At the DFT (PBEsol) level, zinc-blende HgTe(110) surface (11.5 Å thick) shows an electron affinity χ of 4.4 eV. Measurements on HgTe (F-43m) find an electron affinity of 5.5 eV. At the optB88-vdW level, a freestanding sheet of gamma-InSe (2-layer stack) shows an electron affinity χ of 4.9 eV. In experiments on InSe (layered, R3m), the electron affinity is 4.45 eV (few layers). According to DFT (PBEsol), Al4N3P(11-20) surface (P3m1, no. 156) (6.5 Å thick) has an electron affinity χ of 3.5 eV. According to SCAN, Cd2ZnS2Se(010) surface (Imm2, no. 44) (6.1 Å thick) has an electron affinity χ of 3.7 eV. According to HSE06 hybrid DFT, B2 RbI(110) surface (15.4 Å thick) has an electron affinity χ of 1.4 eV. Measurements on RbI (Fm-3m) find an electron affinity of 1.2 eV. According to HSE06 hybrid DFT, OsSbSe(100) surface (P21/c, no. 14) (11.7 Å thick) has an electron affinity χ of 4.6 eV. At the rev-vdW-DF2 level, a freestanding sheet of SnSSe (P3m1, no. 156) (3-layer stack) (remark: doubtful) shows an electron affinity χ of 5.3 eV. At the PBE0@PBE level, a (110) thin film of AlAs (around 8 angstroms thick, outermost arsenic swapped out for antimony) shows an electron affinity χ of 3.7 eV. According to DFT (PBEsol), a freestanding sheet of Ga2SSe (remark: doubtful) has an electron affinity χ of 3.9 eV. At the DFT (PBEsol) level, Cs4PdNiSb4(010) surface (C2/m, no. 12) (7.6 Å thick) (remark: doubtful: the cells may differ in a second way, such as a distortion that only some of them made, so their differences needn't come from the stated change) shows an electron affinity χ of 1.7 eV. At the HSE03 level, PbCl2-type ThS2(001) surface (Pnma, no. 62) (12.8 Å thick) shows an electron affinity χ of 3.3 eV. At the DFT (PBEsol) level, wurtzite CuCl(11-20) surface (5.6 Å thick) shows an electron affinity χ of 3.4 eV.